DFT results

compound	symmetry	case	observed	method	mean atomic volume [Å³/atom]
KTcO2F	P4/mmm	-	-	r²SCAN+rVV10	12.7
H5LiNi2Zr	P4/mmm, no. 123	-	-	PBEsol	7.8
KLaS4Si	P21, no. 4	-	-	r²SCAN	26.3
As4Ge3Tc3	Im-3m, no. 229	-	-	r²SCAN+rVV10	16.6
NaTlSn2	P4/mmm	-	-	r²SCAN	26.9
Bi3Ca	P63/mmc, no. 194	-	-	r²SCAN	31.4
mu-Fe7W6	-	-	-	PBE	13.0
FeRuSi2U	P4/nmm, no. 129	-	-	r²SCAN	16.0
CsMo3O9	C2/m	-	volume 15.06 Å³/atom (diffraction)	r²SCAN+U	15.6
Br4Cl2Rb2V	I4/mmm, no. 139	-	-	r²SCAN+rVV10	29.3
CuF4Li2	Cmce, no. 64	-	-	r²SCAN	10.7
ScBeB	P-62m	-	-	PBE	11.3
BiInSSe2	Pnma, no. 62	-	-	r²SCAN+rVV10	26.6
Cl6Cr2Cs	Fd-3m, no. 227	-	-	PBE	28.3
AsCl4GaHg3S	P63mc, no. 186	-	-	r²SCAN+rVV10	26.9
CoFeO4Sr	Cc, no. 9	-	-	r²SCAN+U	14.6
HgTe2Zn	P-4m2, no. 115	-	-	PBE	33.0
BrPtSe	C2/m, no. 12	-	-	HSE06+D3	23.5
AsO8VY2	I-4m2, no. 119	-	-	r²SCAN	13.2
B8Ir8LuY	P-4m2, no. 115	-	-	r²SCAN	11.9
U3Fe4Ge4	Immm	-	-	PBE	16.6
BaAuSn	Pnma	-	-	r²SCAN	28.9
Cs2KAs	P63/mmc	-	-	PBE	60.2
Cl2I2Nb	Immm, no. 71	-	-	rev-vdW-DF2	29.9
RbK5O3	I-4m2	-	-	r²SCAN	22.4
PaRu2Si2	I4/mmm	-	-	r²SCAN	16.4
Li2Se4SrTi	Fddd, no. 70	non-spin-polarized	-	PBE	25.4
Na3InF6	Fm-3m	-	-	HSE06	15.2
B3Mo	P-6m2, no. 187	-	-	PBEsol	8.6
CK2S3	C2/m, no. 12	-	-	r²SCAN	26.9
NbRb3Se4	P-421c, no. 114	-	-	PBE	38.0
RbReO4	I41/a	-	-	r²SCAN	18.8